Formula; Space group; Theory; Result; experimental value
monoclinic Cu2GeS3; -; r2SCANh; "elastic stiffness coefficient c33 146 GPa; elastic stiffness coefficient c44 31.9 GPa; elastic stiffness coefficient c66 42.1 GPa"; -
AlNb2C MAX phase; P6_3/mmc; SCAN; "longitudinal sound velocity 7.33 km s⁻¹; S-wave velocity VS 4.31 km s⁻¹; Debye temperature (ΘD) 582 K"; longitudinal speed of sound = 7.165 km/s (211 MAX phase), transverse speed of sound = 4.306 km/s (polycrystal, ultrasonic speeds of sound), Debye temperature = 540 K (211 MAX phase, calorimetric)
tetragonal InAgS2; -; BEEF-vdW; "a 6.009 Å; length of lattice vector c 11.501 Å"; a = 5.828, c = 11.19 Å (chalcopyrite, L.T., 298 K)
FeDyO3 orthoferrite; -; PBE+U; formation enthalpy -2.79 eV atom⁻¹; formation enthalpy = -1370 kJ/mol (298.15 K, solid-state electrochemical cells and DSC)
Cs2SO4; Pnma; RPBE; highest Γ-point phonon frequency including LO-TO splitting 1076 1/cm; -
theta-CuAl2; I4/mcm; BLYP; mean atomic volume 15.6 Å³/atom; volume = 14.96 Å³/atom (diffraction)
Heusler GaFeCo2; -; vdW-DF2; a 5.857 Å; a = 5.751 Å (powder X-ray diffraction)
La5Si3; I4/mcm; PET-OMATPES (a learned potential that was trained on r2SCAN), at its own relaxed structure and not DFT's; mean atomic volume 28.4 Å³/atom; volume = 28.05 Å³/atom (diffraction)